Compound, Symmetry, Case, experiment, Method, Remark, Result
rock-salt HgS, Fm-3m, -, -, PET-MAD-S 1.6 (machine-learned potential), doubtful: it includes the strain energy of another functional's geometry, total-energy difference E − E_P3221 180.4 meV/atom
Zn3In3Si2TaO14, P321, -, -, DFT-r2SCAN, -, me* 0.35 m0
Sr2NiPdS4, C2/m, -, -, DFT-r2SCAN, -, cell volume per atom 22.6 Å³ per atom
Cs2UO2Cl4, C2/m, +1.5% biaxial strain in the (001) plane, unstrained Cs2UO2Cl4 (C2/m): highest zone-centre phonon 922 cm⁻¹ (infrared spectroscopy), DFT-PBEsol, without LO-TO splitting, maximum zone-center phonon frequency (no LO-TO splitting) 886 cm^-1
Zr2N2O, I4/mmm, -, -, DFT-PBEsol, -, static εr 15.0
Pb4SSe2Te, Cccm, -, -, DFT-r2SCAN, -, calculated band gap Eg 0.49 eV
Cu2HfTe3, C2/m, -3.6% uniaxial strain along [100], unstrained Cu2HfTe3 (C2/m): volume 24.42 Å³/atom (diffraction), DFT-PBEsol, -, cell volume per atom 23.3 Å³ per atom
Na2NiPbO4, P2/m, -, -, CHGNet 0.3.0 (machine-learned potential), -, lowest Γ-point phonon frequency excluding acoustic modes (imaginary reported as negative) 100.5 cm^-1
Zn2Al2N2SO, Pm, -, -, DFT-HSE06, -, me* 0.27 m0
Zr2CrWN4, C2/m, -, -, DFT-r2SCAN, -, "near-Fermi-level density of states (DOS, window half-width ≈ 0.2 eV) 0.190 states/eV per atom; spin polarization near EF -13.48 %; largest local magnetic moment (spin contribution) 2.713 Bohr magnetons"
MgHg2Zn3Te6, Pmm2, at 2 GPa, -, DFT-HSE06, -, calculated minimum direct energy gap 1.468 eV
Ba4AsTe2Br, I4/mmm, -, -, DFT-HSE06, -, calculated minimum direct energy gap 1.521 eV; G_VRH 16.47 GPa; Young's modulus (Voigt–Reuss–Hill average) 41.35 GPa; c11 70.12 GPa; c12 10.37 GPa; c13 11.46 GPa
Ca2HfTiO6, I4/m, -, -, WC, -, calculated band gap Eg 2.99 eV
Co4MnVS8, R3m, -, -, DFT-PBEsol, doubtful, "near-Fermi-level density of states (DOS, window half-width ≈ 0.4 eV) 0.733 states/eV per atom; spin polarization near EF 1.38 %; largest local magnetic moment (spin contribution) 0.998 Bohr magnetons"
Pb3Si3N8, P-6, -, -, GW (G₀W₀@r²SCAN), -, calculated band gap Eg 1.13 eV
InAlSb2, P-4m2, at 2 GPa, -, DFT-r2SCAN, -, "a-axis lattice constant 4.443 angstrom; lattice parameter c 6.290 angstrom; crystal density 5.153 g cm⁻³; average nearest-neighbour interatomic distance 2.692 angstrom; ⟨dNN⟩ (Sb site, 4-fold coordination) 2.723 angstrom"
Mg4CdZnS6, P2/m, at 4 GPa, -, DFT-HSE06, -, calculated band gap Eg 2.53 eV
cubic ScPb2TaO6, -, -, -, MVS, -, harmonic mean of the directional hole effective masses 0.466 m0
InGaAlAs3, P3m1, -, -, SCAN, -, ΔEf -0.41 eV/atom
PtAlIn, P4/nmm, +2.25% uniaxial strain along [100], -, rev-vdW-DF2, doubtful, elastic strain energy 3.010 meV/atom
Cs3SbF6, R3, -, -, SevenNet-l3i5 (machine-learned potential), -, lowest Γ-point phonon frequency excluding acoustic modes (imaginary reported as negative) 54.10 cm^-1
CoPt2Cu3, Pmmm, +1.5% biaxial strain in the (001) plane, -, PET-OMat-S (machine-learned potential), -, cell volume per atom 13.3 Å³ per atom
V2Pd3Zn, P4/mmm, -, -, PET-OMat-S (machine-learned potential), -, G_VRH 76.71 GPa; Young's modulus (Voigt–Reuss–Hill average) 200.3 GPa; c11 311.7 GPa; c12 74.19 GPa; c13 129.6 GPa; c33 254.4 GPa
Mn4CoPtNi4, P4/m, -, -, DFT (LDA), not the ground state; doubtful, lowest Γ-point phonon frequency excluding acoustic modes (imaginary reported as negative) 136.0 cm^-1
Sn2Si4C3Ge3, Pmm2, -1% biaxial strain in the (010) plane, -, MACE-MPA-0 (machine-learned potential), -, elastic strain energy 1.743 meV/atom; average in-plane stress (tensile positive) -1.579 GPa
Ti3ZrIn2C2, P-3m1, -, -, optB88-vdW, doubtful: it includes the strain energy of another functional's geometry, ΔEf -0.74 eV/atom
Cu2CdCl4, I-42m, on the lattice of Cu2ZnCl4, -, DFT-HSE06, -, calculated minimum direct energy gap 2.575 eV
PtV2SnS8, P2/m, -, -, optB86b-vdW, doubtful: it includes the strain energy of another functional's geometry, ΔEf -0.67 eV/atom
RbTmO2, R-3m, -, -, DFT-r2SCAN, -, largest local magnetic moment (spin contribution) 1.899 Bohr magnetons
Sn3GeSi2, I-4m2, -, -, DFT-r2SCAN, -, cell volume per atom 27.7 Å³ per atom
PF3, P63, at 1 GPa, -, rev-vdW-DF2, -, volume change -13.11 %
Mg2Ta2O7, C2/m, -1% uniaxial strain along [100], -, DFT-r2SCAN, -, longest Mg–neighbour distance in the first coordination sphere 2.256 angstrom; average transverse strain 0.480 %